Calculated properties

compound & space group & system & theory & remark & result & lab value \\
\hline
Si6GeSn5 & No. 8 & - & PET-OMat-S (machine-learned potential) & without LO-TO splitting & maximum zone-center phonon frequency (no LO-TO splitting) 447 cm⁻¹ & - \\
ordered Hf0.5Zr0.5S2 & - & two-dimensional (2D) nanosheet, +1.6% uniaxial strain along the shortest lattice vector & DFT (PBEsol) & - & electron affinity (EA) 5.29 eV & - \\
MnCoPtNi & Pmmm & - & DFT (PBE) & - & ⟨vF⟩ 2.572 10⁵ m/s; DOS spin polarization near EF -10.94 %; maximum local spin moment 3.236 μ_B & - \\
RuPbO3 & No. 221 & - & DFT (PBE) & - & N(E) within ~0.2 eV of EF 0.525 states/eV per atom; DOS spin polarization near EF -7.70 %; maximum local spin moment 1.038 μ_B & - \\
Al3Ga3P5Sb & No. 156 & - & HSE06 hybrid DFT & - & calculated direct gap Eg,dir 0.446 eV & - \\
rutile TiO2 & - & - & DFT (PBE) & without LO-TO splitting & maximum zone-center phonon frequency (no LO-TO splitting) 770 cm⁻¹ & highest zone-centre phonon 826 cm⁻¹ (rutile, single crystal, B2g mode) \\
SnZrTe4 & No. 156 & - & PBE+D3(BJ) & - & calculated E_gap 0.00 eV & - \\
RhTi & No. 166 & - & LAK & - & V/N 15.9 Å³/atom & RhTi (P4/mmm): volume 14.60 Å³/atom (diffraction) \\
alpha-BeO & - & shear strain of +3.38% between the [0001] and [11-20] directions & Tersoff (force field) & - & energy difference ΔE with respect to the unstrained lattice 4.315 meV atom⁻¹; tangential stress 5.489 GPa & - \\
HfSnS2Se2 & No. 156 & fixed SnPtS2Se2 cell & optB88-vdW & - & calculated E_gap 0.52 eV & - \\
YSc2InN4 & P4mm & - & DFT (PBEsol) & - & calculated direct gap Eg,dir 0.325 eV & - \\
PtWSe4 & No. 10 & - & r2SCAN+rVV10 & - & E_f -0.25 eV atom⁻¹ & - \\
Ho2O2Se & No. 164 & - & DFT (PBEsol) & - & maximum local spin moment 3.816 μ_B & ordered moment 9.3 μB (for Ho, 1.5 K) \\
PdCo4Fe5 & No. 83 & [110] axis strained uniaxially by -0.8% & DFT (PBEsol) & - & net magnetization 2.11 μB/atom & - \\
CoTl2Na3O4 & No. 31 & - & PBE+U & - & V/N 19.5 Å³/atom & - \\
Al3B4N7 & No. 8 & at p = 2 GPa & HSE06@PBE & - & calculated direct gap Eg,dir 4.559 eV & - \\
beta-brass (ZnCu) & - & (110) biaxial strain, ε = -2.4% & DFT (PBE) & - & N(E) within ~0.2 eV of EF 0.248 states/eV per atom; ⟨vF⟩ 13.02 10⁵ m/s; energy difference ΔE with respect to the unstrained lattice 10.82 meV atom⁻¹; mean in-plane stress σ∥ (positive = tensile) -6.063 GPa & - \\
Hg2La & No. 191 & fixed LaGa2 cell & r2SCAN meta-GGA & - & N(E) within ~0.2 eV of EF 1.102 states/eV per atom; ⟨vF⟩ 3.890 10⁵ m/s & - \\
Sn2Hf & No. 180 & (0001) biaxial strain, ε = +1.2% & r2SCAN meta-GGA & doubtful & energy difference ΔE with respect to the unstrained lattice 4.368 meV atom⁻¹ & - \\
CdZnSSe & Amm2 & - & rev-vdW-DF2 & - & E_f -0.39 eV atom⁻¹ & - \\
HfO2 & No. 29 & [100] axis strained uniaxially by +0.5% & MACE-MPA-0 (machine-learned potential) & - & V/N 11.3 Å³/atom & unstrained HfO2 (P21/c): volume 11.53 Å³/atom (diffraction) \\
LiBiTi2O6 & P4/mmm & - & DFT (PBE) & doubtful & hole eff. mass (directional harmonic avg.) 1.513 m_0 & - \\
ordered GaSe0.25S0.75 & No. 156 & +1.5% (0001) biaxial strain, out-of-plane dimension fixed & PBE+D3(BJ) & - & hole eff. mass (directional harmonic avg.) 0.334 m_0; mean in-plane stress σ∥ (positive = tensile) 1.854 GPa & - \\
GaAl2As3 & P3m1 & -1.2% biaxial strain in the (0001) plane & DFT (PBEsol) & without LO-TO splitting & maximum zone-center phonon frequency (no LO-TO splitting) 374 cm⁻¹ & - \\
CrTiCa2O6 & No. 123 & - & PET-OMat-S (machine-learned potential) & - & incompressibility 169 GPa & - \\
CoPt2Ni & Cm & -1.5% uniaxial strain along [100], other dimensions held & DFT (PBE) & - & net magnetization 0.80 μB/atom & - \\
W3Ta3N4 & No. 99 & [001] axis strained uniaxially by +0.75% & PET-OMat-S (machine-learned potential) & - & V/N 11.9 Å³/atom & - \\
NiPt4Si5 & No. 156 & - & revTPSS & - & N(E) within ~0.2 eV of EF 0.365 states/eV per atom & - \\
Ni11Ge2Te4 & No. 99 & at p = 8 GPa & DFT-LDA & - & N(E) within ~0.4 eV of EF 0.657 states/eV per atom & - \\
MgAg3 & P63/mmc & on the lattice of MgCd3 & DFT (PBEsol) & - & density of states at the Fermi level 0.274 states/eV per atom & - \\
YScN2 & No. 123 & fixed ScInN2 cell & HSEsol & doubtful: the step to a band edge, which was taken from another method's bands, may not hold here & calculated direct gap Eg,dir 0.810 eV & - \\
NiAs-type CuSn & - & at p = 9 GPa & DFT (PBEsol) & - & volumetric strain -7.744 % & - \\